tetragonal Mg$_2$CdZnO$_4$ in P4/mmm, #123, at 6 GPa by PBEsol -> a-axis lattice constant 4.352 Å, lattice parameter c 4.351 Å, crystallographic density D$_x$ 5.852 g/cc, average distance from each atom to its closest neighbor 2.176 Å, d$_{min}$(Mg–first shell) 2.176 Å, longest center-to-vertex distance in the Mg coordination polyhedron 2.176 Å
rhombohedral Sc$_2$AlGaO$_6$ in R3, #146, +1.2% (0001) biaxial strain by HSE06 -> computed direct gap E$_g$,dir 6.296 eV
NiAs-type palladium monoantimonide by r²SCAN -> average volume per atom 20.6 Å³ per atom [measured: volume 20.10 Å³/atom (diffraction)]
rhombohedral TiVC$_2$ in R$\bar{3}$m, #166 by PBEsol -> a-axis lattice constant 2.974 Å, lattice parameter c 14.61 Å, crystallographic density D$_x$ 5.468 g/cc, average distance from each atom to its closest neighbor 2.093 Å
cubic BaF2 in Fm-3m by PBE (remark: without LO-TO splitting) -> ω$_{max}$(Γ) 230 cm-1 [measured: highest zone-centre phonon 240.9 cm⁻¹ (fluorite, single crystal, 300 K, Raman spectroscopy)]
rhombohedral K$_4$ZnBiAs in R3m, #160, (10$\bar{1}$0) plane strained biaxially by +1%, remaining dimensions unchanged by optB88-vdW -> computed direct gap E$_g$,dir 0.421 eV
Ni2RuCuAl2 in P-4m2, at 10 GPa by PBEsol -> average volume per atom 13.9 Å³ per atom
cubic BaSrZr$_2$O$_6$ in Fm$\bar{3}$m, #225, under +1.12% shear between [110] and [001] by rigid-ion Morse (force field) -> E(ε) − E(0) 0.443 meV atom⁻¹, shearing stress (τ) 0.869 GPa
Y3SbTe6, sheet by PBEsol (remark: doubtful) -> CBM depth below vacuum 4.87 eV
CoPt in Pm-3m by revTPSS -> near-Fermi-level density of states (DOS, window half-width ≈ 0.2 eV) 1.350 states/eV per atom, spin polarisation of the electronic states near the Fermi level -85.63 %, largest single-site spin moment (m$_{max}$) 1.996 Bohr magnetons [measured: CoPt (CuAuI type, P4/mmm): ordered moment 1.6 μB (for Co, ordered)]
orthorhombic SnSi$_5$Ge$_6$ in Pmm2, #25 by PBEsol -> formation energy per atom 0.04 eV atom⁻¹
monoclinic ordered Mg$_{0.2}$Zn$_{0.8}$O in Cm, #8 by PBE -> formation energy per atom -1.68 eV atom⁻¹
RbBiTe2 in P63/mmc by WC -> average volume per atom 38.1 Å³ per atom
tetragonal Pb$_2$SnTiO$_6$ in P4mm, #99, -1.2% axial strain in the [110] direction by PET-MAD-S 1.6 (machine-learned potential) -> average volume per atom 13.2 Å³ per atom
LiNbCl6 in R-3, -2.4% uniaxial strain along [0001], other dimensions held by vdW-DF -> CBM effective mass 1.78 m_e
trigonal ordered MoS$_{1.5}$Se$_{0.5}$ in P3m1, #156 by PBE0@PBE -> computed band gap E$_g$ 1.82 eV [measured: MoS1.5Se0.5 (alloy, P63/mmc): optical gap 1.79 eV (1 layer, photoluminescence)]
orthorhombic Na$_3$HfF$_8$ in Cmcm, #63 by PBE (remark: doubtful) -> unit cell dimension b 14.47 Å, ⟨d⟩ from the Hf site to its 6 NNs 2.023 Å
trigonal Hg$_3$S$_2$Se in P$\bar{3}$m1, #164, lattice fixed to that of Pb$_3$S$_2$Se by PBEsol (remark: without LO-TO splitting) -> ω$_{max}$(Γ) 115 cm-1
Nb4V2Ir6Zn in R-3m by PBE -> computed E$_g$ sampled on the k-grid (possibly larger than the full-zone gap, set to 0 when less than 0.1 eV) 0.00 eV
Pb4S2SeTe, sheet by PBEsol (remark: doubtful) -> ionisation energy 4.24 eV
HfMoSi2 in Pmm2 by LDA -> S-wave velocity of the polycrystalline material 2.922 km s⁻¹, elastic Debye temperature θ$_D$ 390.2 K
tetragonal PbZnO$_2$ in P4mm, #99 by r2SCAN+rVV10 -> crystallographic density D$_x$ 7.855 g/cc, average distance from each atom to its closest neighbor 2.090 Å, a-axis lattice constant 3.954 Å, ⟨d⟩ from the Pb site to its 4 NNs 2.339 Å
rock-salt TaC in Fm-3m by r²SCAN -> Fermi-level density of states 0.313 states/eV per atom, average Fermi velocity 10.05 10⁵ m/s
orthorhombic KCNS in Pbcm, #57 by WC (remark: doubtful: it includes the strain energy of another functional's geometry) -> formation energy per atom -0.41 eV atom⁻¹ [measured: formation enthalpy -200.2 kJ/mol (298 K)]